DFT results

When LaAgGa₂Al intermetallic (Imm2) is calculated with BEEF-vdW, the volume is 21.4 Å³/atom.

We ran r2SCAN meta-GGA on Sc₆Sb₂PS₃ (C2/m) (lattice fixed to that of Sc₆As₂PS₃) and found that its average nearest-neighbor distance is 2.601 angstrom and its mean distance between the antimony site and the 6 closest atoms is 2.781 angstrom.

We ran PBEsol+D3(BJ) on Li₂NaSe₃S₆ (Imm2) and found that its N(E) within ~0.4 eV of EF is 0.217 states/eV per atom.

When H₄PbNCl₃ (R3) (pressure: 12 GPa) is calculated with mBJ, the calculated minimum direct band gap is 4.527 eV.

When Cs2LiInCl6 (P-3m1) is calculated with PET-OMat-S (machine-learned potential), the volume is 31.0 Å³/atom. In experiments on Cs2LiInCl6 (R-3m), the volume is 28.02 Å³/atom (diffraction).

We ran DFT (PBEsol) on lead carbide (Pb₂C) (I4̄m2) (remark: doubtful) and found that its N(E) within ~0.2 eV of EF is 0.462 states/eV per atom.

We ran HSE12 on tantalum niobium telluride (TaNbTe₂) (P6̄2m) and found that its volume is 20.9 Å³/atom.

When indium gallium aluminum arsenide (InGa₂Al₂As₅) (I4̄m2) (uniaxial strain ε = +1.5% along [110]) is calculated with HSE06 hybrid DFT, the calculated minimum direct band gap is 1.355 eV, the energy difference ΔE with respect to the unstrained lattice is 1.304 meV per atom and the σ (uniaxial, tension positive) is 1.179 GPa.

When 1T-HfSe2 (P-3m1) (+0.75% biaxial strain in the (0001) plane) is calculated with r2SCAN+D3(BJ), the strain perpendicular to the (0001) plane is -0.329 %.

We ran PET-OMAD-S (machine-learned potential) on HgCa₂NAs (P4/mmm) (lattice fixed to that of Ca₂HgNSb) (remark: without LO-TO splitting) and found that its highest phonon wavenumber at q = 0 (without LO–TO splitting) is 468 1/cm.

We ran PBEsol+D3(BJ) on CdInGa₄ intermetallic (I4̄m2) and found that its calculated band gap is 0.00 eV.

When Cu2ZnSiS2Te2 (C2) (+1.5% biaxial strain in the (001) plane) is calculated with PET-MAD-S 1.6 (machine-learned potential), the lowest zone-centre optic mode frequency (negative when imaginary) is 71.50 1/cm.

We ran HSE06 hybrid DFT on K2NiF4-type SnBa₂O₄ (under biaxial strain of -1.6% in the (001) plane) and found that its calculated minimum direct band gap is 4.841 eV.

We ran r2SCAN meta-GGA on Cd₄SSeTe₂ (P4̄2m) and found that its heat of formation is -0.65 eV/atom.

When Al₄PAs₃ (Amm2) is calculated with SCAN+rVV10, the volume is 22.1 Å³/atom.

We ran DFT (PBEsol) on hafnium niobium nitride (HfNbN₂) (Pmma) and found that its incompressibility is 305 GPa.

When lead cadmium tin sulfide (Pb₃CdSn₂S₆) (C2/m) is calculated with SevenNet-l3i5 (machine-learned potential), the Voigt–Reuss–Hill shear modulus is 15.84 GPa, the aggregate Young's modulus Y (VRH) is 39.53 GPa, the Poisson's ratio (Hill) is 0.248, the polycrystalline longitudinal sound velocity is 2.756 km/s, the polycrystalline shear wave velocity is 1.596 km/s and the Debye temperature (elastic) is 178.2 K.

When KIO3 (Pmn21) is calculated with MACE-MPA-0 (machine-learned potential), the volume is 19.0 Å³/atom. As measured, KIO3 (P1) has a volume of 17.76 Å³/atom (diffraction).

When Cd2OS (P3m1) is calculated with r2SCAN meta-GGA, the a is 3.858 angstrom, the unit-cell edge length c is 6.356 angstrom, the D_calc is 5.530 g/cm³, the average nearest-neighbor distance is 2.284 angstrom, the shortest bond length from O to its first coordination sphere is 2.183 angstrom and the largest O–ligand distance in the first coordination shell is 2.296 angstrom.

When cesium copper cadmium sulfide (CsCuCdS₂) (Cmme) is calculated with BEEF-vdW, the calculated band gap is 2.02 eV.

We ran r2SCAN+SOC on Sr₂MgBi₂ intermetallic (Cmc2₁) and found that its volume is 35.9 Å³/atom.

When strontium iridium nickel phosphide (SrIrNiP₂) (I4̄m2) is calculated with DFT (PBEsol), the Voigt–Reuss–Hill shear modulus is 14.87 GPa, the aggregate Young's modulus Y (VRH) is 42.23 GPa, the Poisson's ratio (Hill) is 0.420, the polycrystalline longitudinal sound velocity is 3.752 km/s, the polycrystalline shear wave velocity is 1.394 km/s and the Debye temperature (elastic) is 181.9 K.

When BeOsPb (I4mm) is calculated with DFT (PBEsol) (remark: without LO-TO splitting), the highest phonon wavenumber at q = 0 (without LO–TO splitting) is 465 1/cm.

We ran DFT (PBEsol) on PbV2O6 (C2/m) and found that its mean distance between the lead site and the 6 closest atoms is 2.476 angstrom.